First-principles data

* ZrO2 (100) surface [Pca21], film thickness 8.0 Å: DFT (LDA) (remark: doubtful) electron affinity 4.25 eV [experiment: ZrO2 (phase not stated): electron affinity 2.4 eV]
* MoNb (010) surface [Cmmm], film thickness 18.4 Å: DFT-PBE surface energy 2.44 J/m²
* LaCo2GeSi [I4mm], (100) surface, 6.0 Å film: DFT-PBE calculated band gap 0.00 eV
* CdI2-type HfSe2, sheet, number of layers: 3: HSE06@PBE calculated band gap 1.31 eV [experiment: bulk HfSe2 (CdI2-type layered hexagonal, P-3m1): band gap 1.22 eV (single crystal, 300 K, optical absorption)]
* MoW2 (10-10) surface [P-3m1], film thickness 11.6 Å: DFT (LDA) work function 4.11 eV
* SiSe2 [C2/c], phosphorus replacing selenium, 1 out of 24: DFT (LDA) (remark: doubtful: it includes the strain energy of another functional's geometry) substitution energy 1.64 eV
* CdZnO2 [R3m], (11-20) surface, 6.9 Å film: DFT-PBEsol ionization potential 5.80 eV
* WVN2 [Imm2]: DFT-PBE lattice constant a 2.826 Å, lattice constant b 5.517 Å, lattice constant c 4.875 Å, density 11.48 g/cm³, mean distance to the nearest neighbour 2.124 Å, shortest distance between two atoms 2.121 Å
* Zn3MgO4 [Cm]: DFT-PBEsol calculated band gap 1.23 eV [experiment: Zn3MgO4 (alloy, P63mc): band gap 3.83 eV (film, optical absorption)]
* Hf3Zr2N5 [R-3m], neutral N vacancy (next to 6 Hf), 30-atom cell, from the pure elements: MACE-MPA-0 (machine-learned potential) defect formation energy 3.33 eV
* 2H-SiC (10-10) surface [P63mc], 8.0-Å-thick slab passivated with hydrogen: HSE06@PBE ionization potential 5.61 eV
* RbCdBr3 [Pm-3m]: DFT-PBEsol volume 32.6 Å³ per atom
* AlGaIn2Sb4 [Pmm2]: DFT (LDA) energy of formation -0.09 eV per atom
* VNb2Ta3AsP5 [Cm]: DFT-PBEsol density 9.098 g/cm³, mean distance to the nearest neighbour 2.472 Å, lattice constant a 11.70 Å, lattice constant b 3.318 Å, lattice constant c 9.893 Å, β of the conventional cell 106.4 °
* CuMnSb [I-4m2], Cd substituting for Sb, 1 in 8: DFT-PBEsol substitution energy 0.82 eV
* In3P2As [P3m1]: DFT (LDA) volume 25.7 Å³ per atom
* GeSi2C2Sn [Cm]: PET-OMAD-S (machine-learned potential) bulk modulus 130 GPa
* TiZr2HfO8 [P-42m], neutral interstitial titanium, 24-atom simulation cell, with respect to the elemental phases: rSCAN (remark: doubtful: it includes the strain energy of another functional's geometry) defect formation energy 1.77 eV
* Th3In5 [Cmcm], Hg substituting for In (site 2 of 3), 1 in 20: DFT-r2SCAN lattice constant a 10.31 Å, lattice constant b 8.278 Å, lattice constant c 10.39 Å, mean distance from the doped site to its 10 nearest neighbours 3.264 Å, change in volume per atom -0.235 %
* AlSc3N4 (11-20) surface [R-3m], film thickness 6.3 Å: SCAN electron affinity 2.34 eV
* Al3InAs4 [P-43m]: MACE-MPA-0 (machine-learned potential) volume 24.8 Å³ per atom
* Co2Si [Pnma], neutral boron at an interstitial site, 24-atom supercell: DFT-PBE largest shift of a host atom 0.294 Å
* β-Na3SbS4 (001) surface, film thickness 17.8 Å: HSE06@PBE electron affinity 3.79 eV
* Mo3WTe8 [Imm2], neutral tellurium vacancy defect (site 4 of 4), 24-atom supercell: optB88-vdW calculated widest gap near the Fermi level 0.213 eV, calculated gap between filled and empty levels 0.213 eV